{"compound": "trigonal GeMoSi", "space_group": "P3_212", "system": "6 GPa", "method": "HSE06", "atomic volume [Å³ per atom]": 13.6}
{"compound": "orthorhombic AlV", "space_group": "Cmmm", "method": "PBEsol", "formation enthalpy [eV atom⁻¹]": -0.22}
{"compound": "tetragonal MoN4Zn3", "space_group": "I-42m", "observed": "MoN4Zn3 (Pmn21): volume = 12.33 Å³/atom (295 K, diffraction)", "method": "PET-OMat-S (machine-learned potential)", "atomic volume [Å³ per atom]": 12.4}
{"compound": "tetragonal Br2Na4O", "space_group": "I4/mmm", "observed": "a = 4.521, c = 14.908 Å (anti-K2NiF4 type)", "method": "HSE06", "mass per unit volume [g cm⁻³]": 2.918, "average distance from each atom to its closest neighbor [Å]": 2.457, "a-axis lattice constant [Å]": 4.515, "c-axis lattice parameter [Å]": 14.95, "avg. 1NN shell distance (Na site) [Å]": 2.260}
{"compound": "tetragonal Ir3PtSi4", "space_group": "P4/mmm", "method": "r2SCAN", "atomic volume [Å³ per atom]": 13.4}
{"compound": "tetragonal MgS", "space_group": "P4_2/mnm", "system": "2 GPa", "observed": "MgS (Fm-3m) at ambient pressure: volume = 17.61 Å³/atom (diffraction)", "method": "r2SCAN", "atomic volume [Å³ per atom]": 22.7}
{"compound": "monoclinic AsB2In2N2Sb", "space_group": "Cm", "method": "PET-OMat-S (machine-learned potential)", "shear modulus (VRH average) [GPa]": 44.91, "Young's modulus (Voigt–Reuss–Hill average) [GPa]": 116.0, "Poisson's ratio (Voigt–Reuss–Hill average)": 0.291, "longitudinal wave velocity of the polycrystalline aggregate [km/s]": 5.051, "aggregate shear-wave velocity VS [km/s]": 2.741, "θD^el [K]": 357.5}
{"compound": "trigonal Cd3HgSe2Te2", "space_group": "P3m1", "method": "HSE12", "theoretical VBM–CBM gap [eV]": 0.92}